Computed values

1. CsKS [Pnma], on the lattice of RbKS: PET-OMat-S+D3(BJ) (machine-learned potential) G_Hill 10.36 GPa, VRH Young's modulus 27.52 GPa, Poisson's ratio (Voigt–Reuss–Hill average) 0.328, longitudinal wave velocity of the polycrystalline aggregate 3.365 km s⁻¹, aggregate shear-wave velocity VS 1.704 km s⁻¹, elastic Debye temperature θD 179.8 K
2. Ba1 In2 O4 [No. 11]: PBEsol theoretical lowest direct band-gap energy E_dir 2.300 eV [experiment: Ba1 In2 O4 (monoclinic, P21/c): band gap = 2.8 eV (powder, diffuse reflectance)]
3. Ge2 Hg1 Mg1 P4 [No. 82]: PBEsol (remark: doubtful) direction-averaged optical dielectric constant 12.66, long-wavelength index of refraction (isotropic average) 3.558
4. Mn4 Si7 [No. 116], -0.8% uniaxial strain along [001]: HSE06 theoretical band gap 1.51 eV [experiment: unstrained Mn4 Si7 (P-4c2): band gap = 0.6 eV (from intrinsic conduction above 500 C, compositions MnSi1.73 to MnSi1.75)]
5. Cu1 Li5 O2 Te1 [No. 123]: MACE-MPA-0 (machine-learned potential) G_Hill 24.67 GPa, VRH Young's modulus 63.96 GPa, elastic tensor component C11 84.60 GPa, elastic tensor component C12 25.43 GPa, elastic tensor component C13 42.05 GPa, elastic tensor component C33 85.69 GPa
6. S2 Se6 Sn3 W1 [No. 156]: LDA theoretical band gap 0.00 eV
7. Al4 Bi3 In2 P3 [No. 156]: r²SCAN formation enthalpy -0.20 eV atom⁻¹
8. Ag1 Cu7 [No. 225]: PBEsol (remark: without LO-TO splitting) highest phonon wavenumber at q = 0 (without LO–TO splitting) 269 cm-1
9. Fe2 Mg4 Rh8 Ta1 Zr1 [No. 139]: MS-B86bl maximum local spin moment 3.400 Bohr magnetons
10. CIN [Pmmn]: r²SCAN+D3(BJ) formation enthalpy 0.43 eV atom⁻¹ [experiment: CIN (R3m): formation enthalpy = 164.8 kJ/mol (solid-phase standard enthalpy of formation)]
11. Ga3Al3As4Sb2 [P3m1]: PBEsol formation enthalpy -0.23 eV atom⁻¹
12. chalcopyrite AgAlSe2 [I-42d], +0.5% biaxial strain in the (001) plane: HSE06 relative change in the (001) interplanar spacing -0.714 %
13. 2H-YCuO2 [P63/mmc]: evGW0@r²SCAN theoretical band gap 3.88 eV [experiment: YCuO2 (phase not stated): optical gap = 3.5 eV]
14. B2 S4 Sr1 [No. 66]: r²SCAN density 2.872 g/cm^3, ⟨dNN⟩ 2.094 Å, lattice parameter a 5.199 Å, b-axis length 10.27 Å, lattice parameter c 10.29 Å, shortest Sr–X distance (X any atom) 3.088 Å
15. Cu2 Ge1 P1 Sc1 [No. 107], on the lattice of YCu2GeP: HSEsol theoretical band gap 0.00 eV
16. Al4 Fe3 Mn2 [No. 164], at 4 GPa: HSE06 (remark: doubtful) average DOS within approximately ±0.2 eV of the Fermi level 0.191 states/eV per atom, spin polarization near the Fermi level 21.46 %, maximum local spin moment 3.444 Bohr magnetons
17. Fe3Pt [Cmmm], on the lattice of Fe3Ni: LDA average DOS within approximately ±0.2 eV of the Fermi level 1.026 states/eV per atom, mean Fermi velocity ⟨vF⟩ 3.538 10⁵ m/s, spin polarization near the Fermi level 7.55 %, maximum local spin moment 2.177 Bohr magnetons [experiment: unstrained Fe3Pt (Pm-3m): ordered moment = 2.7 μB (for Fe)]
18. Al1 Ga1 In2 O4 [No. 82]: r²SCAN average electron effective mass 0.50 m0
19. Mo2 S1 Se1 Te2 [No. 156]: rev-vdW-DF2 formation enthalpy -0.51 eV atom⁻¹
20. Co4 Ir1 Zr1 [No. 216], +1% uniaxial strain along [001]: PBEsol density 11.49 g/cm^3, ⟨dNN⟩ 2.480 Å, shortest bond length from Ir to its first coordination sphere 2.763 Å, longest Ir–neighbour distance in the first coordination sphere 2.899 Å, strain averaged over the two transverse directions -0.331 %
21. C8H12Se4 [No. 2]: HSE06+D3(BJ) theoretical lowest direct band-gap energy E_dir 2.289 eV
22. Co4 Ni3 [No. 139]: MACE-MPA-0 (machine-learned potential) elastic tensor component C11 155.6 GPa, elastic tensor component C12 261.1 GPa, elastic tensor component C13 179.9 GPa, elastic tensor component C33 277.1 GPa, elastic tensor component C44 142.7 GPa
23. Al8N2P4SbAs [Amm2], -0.75% uniaxial strain along [001]: PBEsol average DOS within approximately ±0.4 eV of the Fermi level 0.074 states/eV per atom, strain energy per atom 0.230 meV/atom, tension-positive uniaxial stress -0.498 GPa
24. Ga4Se3S [P63mc], -2.4% uniaxial strain along [1-100]: EV93 average electron effective mass 0.48 m0